Calculated properties

Formula & Symmetry & System & Functional & Remark & Result & experiment \\
\hline
La$_{2}$NiInSb$_{4}$ & P$\bar{4}$m2, no. 115 & - & GGA-PBEsol & - & formation enthalpy -0.7 eV/atom & - \\
cubic SrNbO$_{3}$ & - & +0.5% biaxial strain in the (001) plane & GGA-PBE & - & density of states within about 0.2 eV of the Fermi energy 0.254 states/eV per atom; strain-induced change in total energy 0.604 meV/atom; average in-plane stress (σ$_{xx}$ + σ$_{yy}$)/2 (tensile > 0) 1.724 GPa & - \\
Sn2ZrSe3Te3 & P3m1 & - & r2SCAN+rVV10 & doubtful: it includes the strain energy of another functional's geometry & formation enthalpy -0.6 eV/atom & - \\
Hf3TiW8 & R3m & +0.8% uniaxial strain along [0001] & GGA-PBE & - & volume 18 Å³ per atom & - \\
CuNi$_{4}$FeS$_{8}$ & F$\bar{4}$3m, no. 216 & - & LDA & doubtful: it includes the strain energy of another functional's geometry & formation enthalpy -0.6 eV/atom & - \\
YAlO3 & R-3c & - & GGA-PBE & - & calculated band gap 5.1 eV & - \\
Y2ScInN4 & R3m & - & PET-OMat-S (machine-learned potential) & - & Voigt–Reuss–Hill shear modulus 94.06 GPa; Young's modulus (Voigt–Reuss–Hill average) 236.4 GPa; C11 311.7 GPa; C12 99.64 GPa; C13 81.47 GPa; C33 309.1 GPa & - \\
MgCrO3 & Pm-3m & on the lattice of MgVO3 & GGA-PBE & - & net spin moment 0.4 μB per atom & - \\
V13Co3 & P4/mmm & - & GGA-PBEsol & - & formation enthalpy -0.1 eV/atom & - \\
CdZnSSe & R3m & +1% biaxial strain in the (0001) plane & r²SCAN & - & calculated band gap 1.1 eV & Cd0.5Zn0.5S0.5Se0.5 (wurtzite, P63mc): band gap = 2.43 eV (film, 300 K, optical transmission) \\
WMo$_{2}$Si$_{6}$ & C222, no. 21 & +1% biaxial strain in the (010) plane & GGA-PBEsol & - & volume 13 Å³ per atom & - \\
B31 NiSi & - & - & revPBE & - & density of states within about 0.2 eV of the Fermi energy 0.247 states/eV per atom & - \\
InB3Al2N6 & P3m1 & - & GGA-PBEsol & - & CBM effective mass 0.88 m_e & - \\
InSe & I4/mcm, no. 140 & - & LAK & - & calculated band gap 0.5 eV & InSe (phase not stated): band gap = 1.32 eV (0 K) \\
Sc$_{2}$TaNbN$_{4}$ & P3m1, no. 156 & at 2.5 GPa & GGA-PBE & - & lattice parameter along the a axis 3.078 angstrom; lattice parameter c 21.18 angstrom; D$_{calc}$ 8.024 g/cm³; mean distance to the closest neighbouring atom 2.200 angstrom; minimum first-shell distance around Nb 2.139 angstrom; d$_{max}$ from Nb to its first coordination shell 2.267 angstrom & - \\
V$_{3}$Fe$_{8}$CdO$_{16}$ & Pmm2, no. 25 & - & PBE+U & - & volume 12 Å³ per atom & - \\
HfTiO$_{4}$ & P$\bar{4}$m2, no. 115 & - & r²SCAN & - & calculated band gap 2.8 eV & HfTiO4 (orthorhombic, Pbcn): optical gap = 3.42 eV (film, as deposited, indirect allowed transition, XPS Hf:Ti 0.48:0.52, optical absorption) \\
TiSi$_{3}$O$_{8}$ & P3, no. 143 & - & RPBE & - & calculated band gap 4.3 eV & - \\
Ni2AsBr & P-4m2 & +3.6% [100] uniaxial strain & MACE-MPA-0 (machine-learned potential) & - & volume 19 Å³ per atom & - \\
TiSi$_{2}$O$_{6}$ & C2, no. 5 & +1% uniaxial strain along [010] & GGA-PBEsol & - & volume 15 Å³ per atom & - \\
rock-salt VC & Fm-3m & - & optB86b-vdW & - & total DOS at the Fermi energy 0.568 states/eV per atom; mean Fermi velocity ⟨v$_{F}$⟩ 4.629 10⁵ m/s & - \\
MgZnSe$_{2}$ & Cmmm, no. 65 & - & SevenNet-l3i5 (machine-learned potential) & - & volume 27 Å³ per atom & - \\
Zr2HfSe6 & I4/mmm & at 6 GPa & vdW-DF-cx & - & density of states within about 0.2 eV of the Fermi energy 0.487 states/eV per atom & - \\
KAgAl$_{2}$F$_{8}$ & Cmmm, no. 65 & - & PET-MAD-S 1.6+D3(BJ) (machine-learned potential) & - & frequency of the lowest Γ-point optical mode (negative values denote imaginary frequencies) -110.1 cm^-1 & - \\
ErPt$_{5}$ & P6/mmm, no. 191 & -2.4% uniaxial strain along [11-20], other dimensions held & GGA-PBEsol & - & density of states within about 0.2 eV of the Fermi energy 1.331 states/eV per atom; spin polarisation of the electronic states near the Fermi level -51.27 %; largest on-site spin moment 2.564 μ_B; strain-induced change in total energy -1.563 meV/atom; stress along the uniaxial loading direction (positive for tension) -8.382 GPa & - \\
AlTaO$_{4}$ & I$\bar{4}$m2, no. 119 & - & MACE-MPA-0 (machine-learned potential) & - & C44 66.50 GPa; isotropic Poisson ratio (VRH) 0.319; polycrystalline longitudinal elastic wave velocity v$_{l}$ 6.532 km s⁻¹; transverse acoustic velocity v$_{T}$ in polycrystalline form 3.370 km s⁻¹; Debye temperature from elastic constants 493.3 K & - \\
TaW$_{2}$Mo & P2/m, no. 10 & -2% uniaxial strain along [010] & GGA-PBEsol & - & volume 16 Å³ per atom & - \\
MgZnCr$_{2}$O$_{8}$ & P2, no. 3 & - & PET-OMat-S (machine-learned potential) & without LO-TO splitting & highest Γ-point phonon frequency 822 cm^-1 & - \\
NaLiTa$_{2}$O$_{6}$ & Pmm2, no. 25 & - & LDA & - & volume 12 Å³ per atom & - \\
GaAl$_{5}$As$_{6}$ & Pmm2, no. 25 & +2% uniaxial strain along [010], other dimensions held & LDA & - & calculated E$_{g}$ (direct) 1.210 eV & - \\
SiO$_{2}$ & P6$_{2}$22, no. 180 & -0.5% uniaxial strain along [0001] & r²SCAN & - & lattice parameter along the a axis 5.073 angstrom; lattice parameter c 5.516 angstrom; D$_{calc}$ 2.435 g/cm³; mean distance to the closest neighbouring atom 1.608 angstrom; minimum first-shell distance around O 1.608 angstrom; d$_{max}$ from O to its first coordination shell 1.608 angstrom & unstrained SiO2 (β-quartz, P6222): a = 5.01, c = 5.446 Å, density = 2.533 g/cm³ \\
ZnSnO$_{2}$ & P4mm, no. 99 & - & GGA-PBEsol & doubtful & CBM effective mass 0.32 m_e & - \\